Calculations on Mg4SSe3 (Cc) with DFT-PBEsol yield an atomic volume of 25.2 A^3/atom.
Calculations on orthorhombic ordered Mg0.75Zn0.25O (Cmmm) (uniaxial [100] strain of +0.5%) with DFT-PBE yield an atomic volume of 9.8 A^3/atom.
With PET-MAD-S 1.6 (machine-learned potential), we obtain for SnGeP2 (I-42d) an atomic volume of 22.5 A^3/atom.
Calculations on trigonal hafnium ditelluride (P-3m1) with optB88-vdW yield an atomic volume of 31.6 A^3/atom.
With DFT-r2SCAN, we obtain for monoclinic Zr3NbMo2N6 (Cm) an atomic volume of 11.5 A^3/atom.
Calculations on monoclinic CoRuNi2Ge4 (Pm) (uniaxial [010] strain of -2.4%) with DFT-PBEsol yield an atomic volume of 13.3 A^3/atom.
With PW91, we obtain for orthorhombic ordered W0.75Mo0.25 (Cmmm) an atomic volume of 16.1 A^3/atom.
Calculations on hexagonal TiSiC2 (P6_3mc) with PET-OMat-S+D3(BJ) (machine-learned potential) yield an atomic volume of 11.6 A^3/atom.
Experimentally, unstrained MoO3 (P21/c) has a volume of 13.18 Å³/atom (diffraction). Calculations on β′-molybdenum trioxide ((001)-plane biaxial strain: +0.5%) with DFT-r2SCAN yield an atomic volume of 13.5 A^3/atom.
With DFT-r2SCAN, we obtain for tetragonal Ag2CuAl9 (P4/mmm) ((001)-plane biaxial strain: +2.4%) an atomic volume of 16.3 A^3/atom.
As measured, WS2 (R3m) has a volume of 17.74 Å³/atom (diffraction). With DFT (LDA), we obtain for WS2 (R3m) an atomic volume of 17.2 A^3/atom.
Calculations on Cd3SnTe4 (P4/mmm) with DFT-r2SCAN yield an atomic volume of 29.1 A^3/atom.